{"compound": "AgNO₃", "space_group": "No. 160", "method": "HSE06", "calculated band-gap energy [eV]": 3.4}
{"compound": "AgGeCl₃", "space_group": "No. 148", "system": "window: 120 400", "method": "PBE", "wavenumber of the most intense Raman band in the 120–400 cm⁻¹ region [1/cm]": 147, "Raman efficiency of the most intense line between 120 and 400 cm⁻¹ [10⁻⁹ per cm and steradian]": 993.6, "total Raman dS/dΩ (non-LO modes, 120–400 cm⁻¹) [10⁻⁹ per cm and steradian]": 2748.1, "integrated intensity of the strongest Raman peak between 120 and 400 cm⁻¹ relative to the total above 50 cm⁻¹ (LO modes excluded) [%]": 20, "frequency of the highest optical mode at q = 0 neglecting LO–TO splitting [1/cm]": 263}
{"compound": "AsNTeO7", "space_group": "C2", "method": "r2SCAN+D4", "average volume per atom [Å³ per atom]": 13}
{"compound": "LiCuS", "space_group": "Cmcm", "method": "r2SCAN", "remark": "without LO-TO splitting", "highest-frequency Γ mode without LO–TO splitting [1/cm]": 398}
{"compound": "ordered K₀.₅Na₀.₅CN", "space_group": "No. 166", "method": "r2SCAN+rVV10", "ΔH_f [eV atom⁻¹]": -0.3}
{"compound": "NaPa3O8", "space_group": "Cmmm", "method": "r2SCAN+rVV10", "ΔH_f [eV atom⁻¹]": -3.7}
{"compound": "CsLaTe₂", "space_group": "No. 166", "method": "G₀W₀@r2SCAN (with r2SCAN's spin-orbit coupling added)", "calculated direct bandgap E_g,dir (G0W0 with SOC) [eV]": 2.94, "calculated G₀W₀+SOC gap difference E_g(direct) − E_g(fundamental) [eV]": 0.60}
{"compound": "PtCuBe₂", "space_group": "No. 4", "method": "r2SCAN", "D_calc [g/cc]": 10.50, "energy relative to competing phases [meV atom⁻¹]": 86, "total density of states (TDOS) at E_F [per eV per atom]": 0.32}
{"compound": "Li₂IrN", "space_group": "No. 164", "method": "r2SCAN", "magnetic moment per atom [μB/atom]": 0.0}
{"compound": "Na₄Sn₄(C₂O₄)₃F₆", "space_group": "No. 2", "method": "an independent-particle absorption spectrum (r2SCAN, shifted to HSE06's gap)", "birefringence at 589 nm": 0.362, "refractive index n (λ = 589 nm)": 1.83, "calculated blueshift of the optical absorption onset from the electronic band gap [eV]": 0.15}
{"compound": "Li₄MgSeS₂", "space_group": "No. 166", "method": "HSE06", "average volume per atom [Å³ per atom]": 16}
{"compound": "LiAl₅", "space_group": "No. 65", "method": "r2SCAN", "electron-phonon resistivity at 300 K [μΩ·cm]": 6}
{"compound": "FeSi", "space_group": "Pm-3m", "method": "r2SCAN, harmonic", "frequency of the lowest-lying optic mode at the Brillouin-zone centre (r²SCAN, imaginary taken as negative) [1/cm]": 335, "highest Γ-point phonon frequency without LO-TO splitting (r2SCAN) [1/cm]": 335, "lowest r2SCAN phonon frequency at zone-boundary points q = G/2 (negative if imaginary) [1/cm]": 197, "wavenumber of the largest imaginary mode at the r²SCAN level (written as negative, 0 if absent) [1/cm]": 0, "maximum phonon frequency (r2SCAN) [1/cm]": 514, "mean phonon wavenumber at the r²SCAN level [1/cm]": 313, "measured": "FeSi (cubic B20, P213): highest zone-centre phonon = 436 cm⁻¹ (Raman scattering)"}
{"compound": "Sb₂O₂(SO₄)", "space_group": "No. 5", "method": "r2SCAN+D4", "ΔH_f [eV atom⁻¹]": -1.4}
{"compound": "Cs₂O", "space_group": "No. 164", "method": "r2SCAN+rVV10", "average volume per atom [Å³ per atom]": 32, "measured": "Cs2O (R-3m): volume = 33.10 Å³/atom (diffraction)"}
{"compound": "TaPtTe₅", "space_group": "No. 63", "method": "r2SCAN+rVV10", "largest principal plasma frequency [eV]": 4.22, "ratio of the largest to the intermediate principal plasma frequency": 1.4}
{"compound": "Sr2Rh2Ir3B4", "space_group": "F222", "method": "r2SCAN with the coupling to phonons", "γ (r2SCAN) [mJ/(mol K²)]": 20.28}
{"compound": "LiMgCd2", "space_group": "I4/mmm", "method": "r2SCAN", "magnetic moment per atom [μB/atom]": 0.0}
{"compound": "NaYBr₄", "space_group": "No. 13", "method": "HSE06", "calculated band-gap energy [eV]": 5.1}
{"compound": "MgIrSn", "space_group": "F-43m", "system": "wavelength: 633, thickness: 10", "method": "PBEsol, for the best-conducting or the mean polarisation", "remark": "above a zero of ε1 at 4.00 eV that is too damped to count", "lowest plasmon energy for the electric field along the most conductive direction or averaged over directions [eV]": 14.39}
{"compound": "LaAsSe", "space_group": "No. 62", "method": "r2SCAN+rVV10", "D_calc [g/cc]": 6.36, "energy relative to competing phases [meV atom⁻¹]": 12, "cohesive energy [eV atom⁻¹]": 5.13, "total density of states (TDOS) at E_F [per eV per atom]": 0.00}
{"compound": "CsScO₂", "space_group": "No. 194", "method": "HSE06", "calculated smallest direct band-gap energy E_g,dir [eV]": 4.39, "D_calc [g/cc]": 5.44, "energy relative to competing phases [meV atom⁻¹]": 145}
{"compound": "CdBeSi₂O₆", "space_group": "No. 21", "method": "r2SCAN", "remark": "without LO-TO splitting", "highest-frequency Γ mode without LO–TO splitting [1/cm]": 1065}
{"compound": "Sc₂S₃", "space_group": "No. 141", "system": "no spin", "method": "r2SCAN+rVV10", "ΔH_f [eV atom⁻¹]": -2.1, "measured": "Sc2S3 (Fddd): formation enthalpy = -2.4284 eV/atom (298 K)"}
{"compound": "Li7NTe2", "space_group": "Fd-3m", "method": "HSE06", "ΔH_f [eV atom⁻¹]": -0.6}
{"compound": "LiBeCl₃", "space_group": "No. 12", "method": "r2SCAN+rVV10", "average volume per atom [Å³ per atom]": 19}
{"compound": "Tl₂PbO₂", "space_group": "No. 166", "method": "optB86b-vdW", "ΔH_f [eV atom⁻¹]": -0.8}
{"compound": "MgPdAs", "space_group": "No. 216", "method": "r2SCAN", "lowest principal plasma energy [eV]": 5.93, "flat-surface solar absorptance [%]": 40, "−ε_1/ε_2 at 633 nm": 1.47, "reflectance at 633 nm [%]": 62, "daylight transmittance at a film thickness of 10 nm [%]": 78, "reflectivity difference ΔR between polarisations at λ = 633 nm [points]": 0}
{"compound": "Li2Mg2HgCd5", "space_group": "Amm2", "system": "(100) surface", "method": "learned potential, on a structure that it relaxed and DFT didn't", "E_ads(O) from an ML potential on its own relaxed geometry without DFT relaxation [eV]": -1.03, "adsorption energy of OH predicted by a machine-learned interatomic potential on its own optimized structure, with no DFT optimization [eV]": -1.52, "MLIP adsorption energy of O relative to that of OH (MLIP-relaxed structure, no DFT relaxation) [eV]": 0.49}
{"compound": "GaSbSe", "space_group": "No. 156", "method": "r2SCAN+rVV10", "remark": "or more", "highest hole effective mass in any crystal direction [m0]": 50}
{"compound": "LuCd2", "space_group": "P6/mmm", "method": "r2SCAN+rVV10", "average volume per atom [Å³ per atom]": 23}
{"compound": "CsAuTe", "space_group": "No. 51", "method": "DD-r2SCANH with spin-orbit coupling", "calculated band-gap energy [eV]": 2.1}